{"formula": "1T-PdTe2", "xc": "DFT-PBEsol", "bulk modulus B [GPa]": 70, "measured": "bulk modulus = 59 GPa (trigonal layered CdI2-type, powder, 300 K, high-pressure XRD)"}
{"formula": "W3MoS4O4", "sg": "Pm", "xc": "rVV10", "bulk modulus B [GPa]": 77}
{"formula": "SrCsSb2As2", "sg": "Pm", "xc": "DFT-PBEsol", "bulk modulus B [GPa]": 27}
{"formula": "HgCs2SiSe4", "sg": "I-4", "xc": "DFT-PBEsol", "bulk modulus B [GPa]": 23}
{"formula": "K4SSe", "sg": "C2/m", "xc": "rVV10", "bulk modulus B [GPa]": 21}
{"formula": "Ca3S2Se", "sg": "P-3m1", "xc": "PET-OMat-S (machine-learned potential)", "bulk modulus B [GPa]": 54}
{"formula": "In2Pd", "sg": "Fm-3m", "xc": "DFT-r2SCAN", "bulk modulus B [GPa]": 90}
{"formula": "InCd2Ba2", "sg": "Immm", "xc": "PET-MAD-S 1.6 (machine-learned potential)", "bulk modulus B [GPa]": 27}
{"formula": "CGeSi8", "sg": "R3m", "xc": "DFT-PBEsol", "bulk modulus B [GPa]": 96}
{"formula": "B4P2BiSb", "sg": "P-4m2", "xc": "HISS", "bulk modulus B [GPa]": 137}
{"formula": "Pd2P4SO11", "sg": "P2", "xc": "DFT-PBEsol", "bulk modulus B [GPa]": 32}
{"formula": "Al5PAs4", "sg": "I-4m2", "xc": "DFT-PBEsol", "bulk modulus B [GPa]": 75}